Simulation summary

Crystal, Space group, Functional, Remark, Result, measured
Th2Pt2In, P4/mbm, r2SCAN, -, elastic shear modulus 41 GPa; Young's modulus E 110 GPa, -
rock-salt tin(II) telluride, Fm-3m, HSEsol, -, volume per atom 31.0 Å3/atom, volume = 31.45 Å³/atom (diffraction)
tetragonal Cs2MgO4Si, I-4, r2SCAN, -, enthalpy of formation -2.64 eV/atom, -
tetragonal CsMnNa2O4, I-42m, r²SCAN+U, -, D_calc 3.75 g cm⁻³, -
Lu2TaOs5Si2, P4/mbm, PBE, -, net magnetization 0.00 μB/atom, -
orthorhombic lithium iodate, Pna2_1, PBE, -, volume per atom 15.3 Å3/atom, volume = 14.56 Å³/atom (diffraction)
NaC4N3, P-1, r2SCAN, -, D_calc 1.51 g cm⁻³; energy relative to competing phases 304 meV atom⁻¹; cohesion energy 5.62 eV/atom, -
monoclinic LaN4PTh, Pm, r²SCAN+rVV10, -, calculated minimum vertical gap between the valence and conduction bands 2.98 eV, -
K2LiTi3As4, C222, r2SCAN, the magnetic order is undecided, site magnetic moment (max.) 0.85 Bohr magnetons; volume magnetization μ_0M 0.14 T; energy advantage of parallel spin alignment over the best alternative arrangement 0.0 meV per magnetic atom, -
cubic CdGeLi2, Fm-3m, r2SCAN, -, enthalpy of formation -0.25 eV/atom, -
HgThF6, P21/m, PBEsol, -, volume per atom 13.4 Å3/atom, -
monoclinic AlMn2O6Rb, C2/m, r²SCAN+rVV10, -, compression modulus 76 GPa, -